| formula | symmetry | system | method | result | lab value |
|---|---|---|---|---|---|
| CaYSeS | No. 160 | - | PBEsol | formation enthalpy -2.1 eV per atom | - |
| orthorhombic NiGe | - | - | PBEsol | near-Fermi-level density of states (DOS, window half-width ≈ 0.2 eV) 0.299 states/eV per atom | - |
| ε-TiO | - | +3% biaxial strain in the (0001) plane | rSCAN | cell volume per atom 11 Å³ per atom | unstrained TiO (Fm-3m): volume 9.89 Å³/atom (diffraction) |
| AuBe5-type HfNi5 | - | - | PBEsol | cell volume per atom 12 Å³ per atom | - |
| YRhPtPd | No. 47 | - | MACE-MPA-0 (machine-learned potential) | lowest optical phonon frequency at Γ (imaginary shown as negative) 88.92 cm^-1 | - |
| AuCu3 | No. 47 | - | r2SCAN | electron-phonon coupling constant λ 0.169; mean free path le of conduction electrons at 300 K 30.15 nm | AuCu3 (ordered, Pm-3m): electron–phonon coupling constant 0.13 (4.2 K, ordered (annealed) alloy, point-contact lambda derived from spectra, point-contact spectroscopy) |
| chalcopyrite MgSiP2 | - | -2.25% uniaxial strain along [001] | WC | strain energy per atom 0.886 meV/atom; uniaxial stress (tension positive) -0.579 GPa | - |
| BeCd2S2Se | No. 44 | - | PBEsol | cell volume per atom 22 Å³ per atom | - |